DFT (PBE) predicts that CoSn2 [I4/mcm] has a mean density of states in a window of roughly ±0.2 eV centred on EF of 0.490 states/eV per atom.
DFT (PBEsol) gives a (10-10) slab of RuCu [R-3m] (film thickness 6.0 Å) a surface energy γ of 2.48 J m-2.
r²SCANh predicts that a (11-20) slab of ZnGeN2 [R3m] (film thickness 4.8 Å) has an electron affinity (EA) of 4.82 eV.
r²SCAN+rVV10 gives carbon incorporated on the nitrogen sublattice (site 3 of 4) in Ta5NbN6 [Pmm2] (1/12 substitution) (remark: doubtful: it includes the strain energy of another functional's geometry) a ΔE_sub of 1.97 eV.
DFT-LDA predicts that CoAl [C2/m] has a magnetization M of 0.16 μB/atom.
DFT (PBE) gives cubic Ca2Si an atomic volume of 30.7 Å³/atom.
r2SCAN meta-GGA gives MgCdAsCl [P3m1] an atomic volume of 28.0 Å³/atom.
PBEsol+D3(BJ) predicts that bismuth incorporated on the tin sublattice (next to 3 Se and 3 Te) in Sn2S2SeTe [P3m1] (12.5% Bi-doped, at a (0001) biaxial strain of -0.75% (ordered structure's axes)) has a mean density of states in a window of roughly ±0.4 eV centred on EF of 0.305 states/eV per atom.
DFT (PBEsol) gives Cs2PbSnIBr5 [Pmmm] an enthalpy of formation of -1.34 eV per atom.
HSE06@PBE gives a (11-20) slab of MgHgZnTe3 [P3m1] (film thickness 9.0 Å) a theoretical band gap of 2.20 eV.
DFT (PBE) predicts that the (001) surface of beta-FeB [Pnma] (4.0 Å film) has a mean nearest-neighbour distance of 1.864 Å, a slab thickness between the outermost nuclei of 2.849 Å and a smallest interatomic separation of 1.670 Å.
DFT (PBE) predicts that SnPb2CGe2 [I-4m2] (remark: doubtful: it includes the strain energy of another functional's geometry) has an enthalpy of formation of 0.70 eV per atom.
r²SCAN+D3(BJ)-ATM gives a neutral indium vacancy in CuAgIn2S4 [P-4m2] (32-atom supercell, elemental reference states) a formation energy of 3.91 eV.
PBE+D3(BJ) gives a 2D slab of AgAlCl4 [C2/m] (2-layer stack) an effective mass of electrons of 0.40 m₀.
DFT (PBE) gives a (100) slab of Nb2VN3 [Pmn2_1] (film thickness 8.7 Å) an electron work function of 4.02 eV.
MEAM (force field) gives a (11-20) slab of Si5C [P3m1] (film thickness 7.2 Å) a surface energy γ of 1.94 J m-2.
r2SCAN meta-GGA predicts that the (100) surface of PdPt [P4/nmm] (4.1 Å film) has an electron work function of 4.97 eV.
rev-vdW-DF2 predicts that a (010) slab of TaNbAsP [Imm2] (film thickness 6.8 Å) has a mean density of states in a window of roughly ±0.2 eV centred on EF of 0.596 states/eV per atom.
r2SCAN meta-GGA predicts that nitrogen incorporated on the carbon sublattice in CSi7 [P-4m2] (1/4 substitution) has a lattice parameter a of 3.664 Å, a c of 10.32 Å, a ⟨d⟩ from the doped site to its 4 NNs of 2.080 Å and a change in average atomic volume of -0.196 %.
DFT (PBEsol) predicts that the (100) surface of TiMo [Cmmm] (9.4 Å film) has an electron work function of 3.75 eV.
DFT (PBE) gives hcp Gd a lattice parameter a of 3.644 Å, a c of 5.828 Å, a density of 7.792 g/cm3, a mean nearest-neighbour distance of 3.594 Å and a smallest interatomic separation of 3.594 Å. Measurements on it find a = 3.634, c = 5.781 Å (α, hP2, 298 K) and a density of 7.9 g/cm³ (hcp).
HSE03 gives the (110) surface of BN [F-43m] (5.1 Å film) a theoretical band gap of 3.73 eV. Experimentally, bulk BN (zincblende, F-43m) has a band gap of 6.4 eV (300 K, indirect).
vdW-DF-C09 gives ScBi2FeO6 [R3] a largest local magnetic moment (spin contribution) of 3.991 Bohr magnetons.
DFT-LDA predicts that a neutral titanium vacancy (site 1 of 2) in HfZrTi4N6 [C2/m] (24-atom supercell, elemental reference states) (remark: doubtful: it includes the strain energy of another functional's geometry) has a formation energy of 4.36 eV.
DFT (PBEsol) predicts that Li2MnF6 [P4_2/mnm] has a largest local magnetic moment (spin contribution) of 2.700 Bohr magnetons.
DFT (PBE) predicts that Mn substituting for Hf in HfMoC [P3m1] (1 in 9) has a lattice parameter a of 3.113 Å, a c of 4.968 Å, a ⟨d⟩ from the doped site to its 3 NNs of 2.103 Å and a change in average atomic volume of -2.080 %.
r2SCAN meta-GGA predicts that antimony incorporated on the molybdenum sublattice in WMoS4 [P-6m2] (25% Sb-doped, under +2.25% (0001) epitaxial strain) (remark: doubtful: the cells may be in different spin or electronic states, so their differences needn't come from the stated change) has a theoretical largest Eg near the Fermi energy of 0.282 eV. In experiments on undoped WMoS4 (alloy, P63/mmc), the band gap is 1.4 eV (photoluminescence at ambient conditions).
DFT (PBE) predicts that a (010) slab of NbWMoC3 [Amm2] (film thickness 4.4 Å) has an electron work function of 4.15 eV.
DFT (PBE) predicts that a (001) slab of rock-salt PbSe [Fm-3m] (film thickness 6.1 Å) has a theoretical band gap of 1.20 eV. Experiment gives bulk PbSe (cubic, Fm-3m) a band gap of 0.28 eV (direct).
r2SCAN meta-GGA gives the (111) surface of Zr3Al [Pm-3m] (10.1 Å film) a mean density of states in a window of roughly ±0.2 eV centred on EF of 1.374 states/eV per atom.
optB88-vdW gives GeS [R3m] a theoretical largest Eg near the Fermi energy of 0.279 eV and a theoretical ε(lowest unoccupied) − ε(highest occupied) of 0.279 eV. Experimentally, GeS (orthorhombic layered alpha-GeS, Pnma) has a band gap of 1.56 eV (300 K, optical absorption).
DFT (PBEsol) predicts that TaNbP2O10 [P4mm] (remark: doubtful) has a hole effective mass mh* harmonically averaged over directions of 1.918 m₀.